compound	space group	system	measured	method	remark	result
TiTaSi4	Amm2	-	-	PBEsol	-	mean atomic volume 14.2 Å³ per atom
EuNi2As2	#139	-	a = 4.114, c = 10.091 Å (tetragonal ThCr2Si2-type, single crystal, 300 K, diffraction)	PBE	-	lattice parameter a 4.109 angstrom; unit cell dimension c 10.14 angstrom; volumetric mass density 8.132 g/cc; avg. NN distance rNN 2.539 angstrom; d_min(As–first shell) 2.372 angstrom; maximum distance from As to its first-shell neighbors 2.372 angstrom
LaAlH6	#166	(0001) biaxial strain, ε∥ = +1%, ε⊥ = 0	-	rSCAN	-	calculated Eg (direct) 3.475 eV
InGaSe3	#8	-	-	LDA	-	mean atomic volume 23.6 Å³ per atom
Nb8C3N5	#47	biaxially strained by +0.5% in the (001) plane	-	PBE	doubtful	E_strain 0.600 meV/atom
NaLiBa2As2	#189	(10-10) biaxial strain, ε∥ = +3%, ε⊥ = 0	-	HSE06@PBE	-	calculated band gap 1.37 eV
alpha-tantalum	-	-	-	SCAN	-	DOS within ~0.2 eV of EF 1.292 states/eV per atom; Fermi velocity averaged over the Fermi surface 6.287 10⁵ m/s
FePSe3	#148	at 3 GPa	FePSe3 (R3) at ambient pressure: volume = 22.43 Å³/atom (diffraction)	PBE+D3(BJ)	doubtful	mean atomic volume 17.5 Å³ per atom
Pd2Au	Immm	+6.75% shear strain between [100] and [010]	-	EAM (force field)	without LO-TO splitting	top zone-centre optical mode 176 cm-1
CuSn3O4	#99	biaxially strained by -1% in the (001) plane	-	rev-vdW-DF2	-	mean atomic volume 16.6 Å³ per atom
AlBAs2	#164	-	-	r2SCAN	-	DOS within ~0.2 eV of EF 0.351 states/eV per atom
SnMgO2	#99	-	-	vdW-DF-cx	-	mean atomic volume 17.5 Å³ per atom
Na3Cl2I	P-6m2	-	-	MACE-MPA-0+D3(BJ) (machine-learned potential)	-	B0 21 GPa
cubic SrZrO3	Pm-3m	-	SrZrO3 (Pnma): formation enthalpy = -1767.3 kJ/mol (298 K)	PBEsol	-	heat of formation -3.36 eV per atom
LiGaSSe	-	sheet	-	WC	-	calculated band gap 0.00 eV
CrMoC2	#166	biaxially strained by +1% in the (0001) plane	-	rSCAN	-	mean atomic volume 9.8 Å³ per atom